Simulation summary

According to rVV10, a substitutional indium impurity at the molybdenum site (In<sub>Mo</sub>) in MoTe<sub>4</sub>W (C2/m) (1/4 substitution) has a unit-cell parameter a of 29.94 Å, a unit cell dimension b of 3.615 Å, a lattice constant c of 6.262 Å, a mean dopant–neighbour distance over the 6 closest atoms of 3.001 Å and a change in average atomic volume of 3.860 %. At the r2SCAN level, a substitutional nitrogen impurity at the oxygen site (N<sub>O</sub>) in rhombohedral barium titanate (R3m) (1/21 substitution) shows a substitutional energy of 5.19 eV. According to vdW-DF-cx, a neutral hafnium-on-rhenium antisite defect (Hf<sub>Re</sub>) in HfReSi (P31m) (27 atoms per supercell) has a density of states N(E) averaged over approximately E<sub>F</sub> ± 0.4 eV of 0.370 states/eV per atom. At the HSE06 level, Ge<sub>2</sub>STe(010) (Cm) (6.0 Å thick film) shows a calculated minimum direct band gap of 1.019 eV. At the PBEsol level, KYCdN2 (P-4m2) shows a unit-cell parameter a of 4.153 Å, a lattice constant c of 6.357 Å, a density of 4.066 g/cm3, a mean distance to the closest neighbouring atom of 2.446 Å and an average bond length from K to its 6 closest atoms of 3.065 Å. At the HSE06 level, a free-standing 2D crystal of Mo<sub>2</sub>S<sub>3</sub>Te<sub>3</sub>W (remark: doubtful) shows a valence band maximum below the vacuum level of 6.21 eV. According to SCAN, a substitutional nitrogen impurity at the carbon site (N<sub>C</sub>) in CMoTi (P3m1) (1/9 substitution) has a density of states N(E) averaged over approximately E<sub>F</sub> ± 0.4 eV of 0.481 states/eV per atom. Experiment gives HfCl4 (P2/c) a volume of 27.35 Å³/atom (diffraction). At the PET-MAD-S 1.6+D3(BJ) (machine-learned potential) level, hafnium tetrachloride (P2/c) shows an atomic volume of 27.2 Å³/atom. According to PBEsol, chalcopyrite AsGa<sub>2</sub>P(110) (9.8 Å thick film) has a valence band maximum below the vacuum level of 5.11 eV. According to r2SCAN, a substitutional tungsten impurity at the tantalum site (W<sub>Ta</sub>) in α-tantalum hemicarbide (1/18 substitution) (remark: doubtful: it includes the strain energy of another functional's geometry) has a substitutional energy of 1.01 eV. At the PBE+D3(BJ) level, a free-standing 2D crystal of HfS<sub>4</sub>Zr (P2/m) (number of layers: 1) shows an electron affinity (EA) of 5.26 eV. In the lab, Sn (Fd-3m) shows a Debye temperature of 210 K (gray, calorimetric, low-temperature limit). In the lab, Sn (I41/amd) shows a longitudinal speed of sound of 3.32 km/s (298 K). In the lab, Sn (beta (white tin), I41/amd) shows a Poisson's ratio of 0.33. In the lab, Sn (β-Sn (white), I41/amd) shows a transverse speed of sound of 1650 m/s (293 K). At the PBEsol level, alpha-tin shows a Hill-averaged Poisson ratio of 0.281, an aggregate compressional wave velocity V<sub>P</sub> of 3.545 km/s, a v<sub>t</sub> (polycrystal) of 1.957 km/s and a Θ<sub>D</sub> (elastic) of 198.4 K. At the PBEsol level, a substitutional oxygen impurity at the phosphorus site (O<sub>P</sub>) in tungsten phosphide (P-6m2) (1/18 substitution) shows a density of states N(E) averaged over approximately E<sub>F</sub> ± 0.4 eV of 0.412 states/eV per atom. According to HSE06, gaspéite (nickel carbonate) (remark: not the ground state) has a calculated bandgap energy of 4.80 eV. According to PET-OMAD-S (machine-learned potential), CGeSi<sub>2</sub>(11-20) (P3m1) (3.4 Å thick film) has a surface energy σ of 0.63 J/m². At the PET-OMAD-S (machine-learned potential) level, a neutral Si vacancy in GeSiS2Se2 (C2) (30-atom cell, from the pure elements) shows a defect formation enthalpy ΔH<sub>f</sub> of 3.32 eV. According to LDA, a neutral sulfur-on-zirconium antisite defect (S<sub>Zr</sub>) in a sheet of zirconium disulfide (36-atom supercell at -0.75% equibiaxial in-plane strain, sulfur-rich environment) (remark: doubtful: it includes the strain energy of another functional's geometry) has a defect formation enthalpy ΔH<sub>f</sub> of 0.98 eV. According to PBE, Hf<sub>4</sub>Nb<sub>2</sub>Si<sub>8</sub>TaTi (Cmmm) (remark: doubtful: it includes the strain energy of another functional's geometry) has a ΔH<sub>mix</sub> relative to TiHf<sub>2</sub>NbSi<sub>4</sub> (Pmmm) and TaHf<sub>2</sub>NbSi<sub>4</sub> (Pmmm) of -1.271 meV/atom. At the revPBE level, Al<sub>3</sub>NiPt (Cm) (with -0.5% equibiaxial strain applied parallel to (11-20)) shows a density of states N(E) averaged over approximately E<sub>F</sub> ± 0.4 eV of 0.238 states/eV per atom. At the PBEsol level, a substitutional gallium impurity at the silicon site (Ga<sub>Si</sub>) (next to 3 Si and 1 Sn) in GeSi<sub>2</sub>Sn (P3m1) (5.56% Ga-doped) shows a density of states N(E) averaged over approximately E<sub>F</sub> ± 0.4 eV of 0.112 states/eV per atom. At the r2SCAN level, a substitutional gallium impurity at the tin site (Ga<sub>Sn</sub>) in Si<sub>3</sub>Sn (Pmma) (12.5% Ga-doped) shows a density of states N(E) averaged over approximately E<sub>F</sub> ± 0.4 eV of 0.087 states/eV per atom. According to PBE+D3(BJ), a free-standing 2D crystal of NTe<sub>2</sub>TiZr (R3m) (2 monolayers) (remark: doubtful) has a vacuum work function of 4.37 eV. At the PBE level, As<sub>4</sub>Cu<sub>3</sub>NiSr<sub>2</sub> (C222) shows a density of 6.303 g/cm3, a mean distance to the closest neighbouring atom of 2.608 Å, a unit-cell parameter a of 5.945 Å, a unit cell dimension b of 10.79 Å, a lattice constant c of 5.948 Å and an average bond length from Ni to its 4 closest atoms of 2.424 Å. At the PBE level, GeSiV(110) (F222) (8.2 Å thick film) shows a calculated bandgap energy of 0.00 eV. According to LDA, a neutral yttrium-on-scandium antisite defect (Y<sub>Sc</sub>) (site 1 of 2) in AlO<sub>6</sub>Sc<sub>2</sub>Y (Cm) (30-atom supercell, referenced to the pure elements) (remark: doubtful: it includes the strain energy of another functional's geometry) has a defect formation enthalpy ΔH<sub>f</sub> of 0.32 eV. At the PBEsol level, BaO<sub>6</sub>SnSrTi (Pmmm) shows a formation enthalpy of -2.77 eV/atom. At the LDA level, a neutral sulfur-on-tungsten antisite defect (S<sub>W</sub>) in MoSSe<sub>3</sub>W (P3m1) (24-atom supercell, referenced to the pure elements) (remark: doubtful: it includes the strain energy of another functional's geometry) shows a defect formation enthalpy ΔH<sub>f</sub> of 5.19 eV. At the rSCAN level, a neutral vacant lanthanum site (Va<sub>La</sub>) in LaMnSi (P4/nmm) (24 atoms per supercell) shows a density of states N(E) averaged over approximately E<sub>F</sub> ± 0.4 eV of 0.766 states/eV per atom, an electron spin polarization in an energy window around E<sub>F</sub> of -24.77 %, a net spin magnetization integrated over the cell of 26.31 Bohr magnetons and a maximum spin magnetic moment on a single atom of 3.426 Bohr magnetons. Experimentally, bulk HfO2 (monoclinic, P21/c) has a smallest direct gap of 5.61 eV (powder, 300 K, diffuse reflectance). According to HSE06@PBE, monoclinic hafnium oxide(010) (5.2 Å thick film) has a calculated minimum direct band gap of 3.428 eV. According to r2SCAN, a free-standing 2D crystal of arsenic triselenide has an electron affinity (EA) of 4.21 eV. According to PBE+D3(BJ), Bi<sub>2</sub>Sb<sub>2</sub>Se<sub>3</sub>Te<sub>3</sub> (Cm) has a unit-cell parameter a of 7.286 Å, a unit cell dimension b of 4.206 Å, a lattice constant c of 19.58 Å, a density of 7.147 g/cm3, a mean distance to the closest neighbouring atom of 2.978 Å and an average bond length from Te to its 3 closest atoms of 3.003 Å. According to RPBE+D3, a free-standing 2D crystal of GeSSe (P3m1) (number of layers: 1) has a cleaving energy of 0.28 J/m².